LDA gives Y4BiSb3 [Cmmm] a computed band gap of 0.00 eV.
GW (G0W0@HSE06) gives rhombohedral Al7P2AsSb4 [No. 160] a computed band gap of 1.39 eV.
TM predicts that cubic barium zirconium oxide (-1% biaxial strain in the (110) plane) has a computed band gap of 3.22 eV. In the lab, unstrained BaZrO3 (Pm-3m) shows a band gap of 4.97 eV (powder, 295 K, diffuse reflectance).
PBEsol predicts that rhombohedral Pb2ZnSnTe4 [No. 160] has a computed band gap of 0.00 eV.
PBEsol+DMFT predicts that orthorhombic Ru2IrCo3Ni2 [No. 47] (+1.5% biaxial strain in the (001) plane) has a computed band gap of 0.00 eV.
HISS predicts that rhombohedral Pt4GeTe5 [No. 166] (+2.4% biaxial strain in the (11-20) plane) has a computed band gap of 0.00 eV.
LDA gives rhombohedral CsLiTlBi [No. 160] a computed band gap of 0.27 eV.
HSE06 predicts that tetragonal ordered Mg0.5Cd0.5Ag [No. 123] has a computed band gap of 0.00 eV.
r2SCAN-L gives anti-rutile dititanium nitride a computed band gap of 0.00 eV.
CAM-B3LYP gives trigonal Ga6Al2Se5S3 [No. 156] (at 1 GPa) a computed band gap of 4.40 eV.
r²SCAN gives MgCd3Zn2Te6 [P3m1] a computed band gap of 1.40 eV.
SCAN gives Cu6PbWS8 [F-43m] (on the lattice of Cu6PbWSe8) a computed band gap of 0.00 eV.
HSE06 gives rhombohedral InGa3Al3As7 [No. 160] a computed band gap of 1.19 eV.
r²SCAN gives MnFe2MgN [P4/mmm] (+1% biaxial strain in the (001) plane) (remark: doubtful: it relaxed to a cell whose proportions differ from the given one's by over 8%) a computed band gap of 0.00 eV.
PBEsol predicts that Cu2HgSiSeTe3 [Cm] (+1% biaxial strain in the (100) plane) has a computed band gap of 0.00 eV.
HSE06 gives monoclinic Ta2Nb7 [No. 12] (at 6 GPa) a computed band gap of 0.00 eV.
HSE06 gives tetragonal Sr4Sb2O [No. 107] a computed band gap of 1.58 eV.
PBEsol+DMFT predicts that trigonal V2CrRuN4 [No. 156] (-3.6% uniaxial strain along [1-100]) has a computed band gap of 0.00 eV.
HSE06 gives monoclinic CaCdNb4O12 [No. 12] a computed band gap of 4.87 eV.
DD-RSH-CAM predicts that rhombohedral K2CdSnBr6 [No. 146] has a computed band gap of 3.29 eV.
PBEsol gives VMo2NbO8 [P2/m] a computed band gap of 0.00 eV.
HSE06+D3(BJ) predicts that rhombohedral ZrTeFI [No. 160] has a computed band gap of 1.28 eV.
r²SCAN gives orthorhombic TiPSe [No. 71] a computed band gap of 0.00 eV.
PBEsol predicts that rhombohedral CuGaSi2O6 [No. 146] (+2% biaxial strain in the (0001) plane) has a computed band gap of 0.20 eV.